{"formula": "Ru6Al4CuNi", "sg": "P3m1", "case": "on the lattice of Ru6Co4CuNi", "xc": "DFT-PBEsol", "DOS near E_F (about ±0.4 eV) [states/eV per atom]": 0.627}
{"formula": "GeSi5", "sg": "P-3m1", "case": "-2% uniaxial strain along [0001]", "xc": "GFN1-xTB (tight binding)", "strain energy per atom [meV per atom]": 3.930, "uniaxial stress (tension positive) [GPa]": -2.816}
{"formula": "hexagonal zirconium ruthenium phosphide", "case": "(11-20) in-plane biaxial strain of -1%", "observed": "unstrained ZrRuP (P-62m): a = 6.459, c = 3.778 Å (powder X-ray diffraction)", "xc": "DFT (r2SCAN)", "lattice parameter a [angstrom]": 6.415, "unit-cell edge length c [angstrom]": 3.768, "volumetric mass density [g/cc]": 8.205, "average nearest-neighbour interatomic distance [angstrom]": 2.530, "minimum distance from Ru to its nearest neighbors [angstrom]": 2.444, "first-shell Ru bond distance (max.) [angstrom]": 3.011}
{"formula": "Ti2NbZr3Ge4", "sg": "Amm2", "xc": "DFT (r2SCAN)", "computed bandgap [eV]": 0.00}
{"formula": "CuCsF6", "sg": "R-3", "xc": "r2SCAN+D3(BJ)", "remark": "doubtful: it includes the strain energy of another functional's geometry", "ΔH_f [eV atom⁻¹]": -1.58}
{"formula": "WV2CrN4", "sg": "P-6m2", "case": "9% unlike-species pairs, P-6m2 ordering", "xc": "DFT (r2SCAN)", "volumetric mass density [g/cc]": 9.178, "average nearest-neighbour interatomic distance [angstrom]": 2.075, "lattice parameter a [angstrom]": 2.774, "unit-cell edge length c [angstrom]": 21.39}
{"formula": "UPO", "sg": "P4/nmm", "xc": "DFT-PBEsol", "VRH shear modulus G [GPa]": 88.90, "Hill-averaged Young's modulus [GPa]": 226.4, "C11 [GPa]": 240.5, "C12 [GPa]": 156.5, "C13 [GPa]": 94.44, "C33 [GPa]": 329.9}
{"formula": "C22F14 (perfluoropentacene)", "sg": "P21/c", "case": "(010) in-plane biaxial strain of -3%", "observed": "unstrained C22F14 (P21/c): volume = 11.07 Å³/atom (173 K, diffraction)", "xc": "HSE06+D3", "volume per atom [Å³ per atom]": 11.1}
{"formula": "CoVAl", "sg": "I4mm", "xc": "TM", "computed bandgap [eV]": 0.00}
{"formula": "ordered Cd0.25Mg0.75Se", "sg": "Pmm2", "xc": "DFT (LDA)", "volume per atom [Å³ per atom]": 25.7}
{"formula": "Sc2N3", "sg": "P-3m1", "case": "at the lattice parameters of U2N3", "xc": "DFT (r2SCAN)", "DOS near E_F (about ±0.2 eV) [states/eV per atom]": 0.987}
{"formula": "AlSc3O", "sg": "Pm-3m", "case": "(111) in-plane biaxial strain of -3%", "xc": "DFT (r2SCAN)", "volume per atom [Å³ per atom]": 16.1}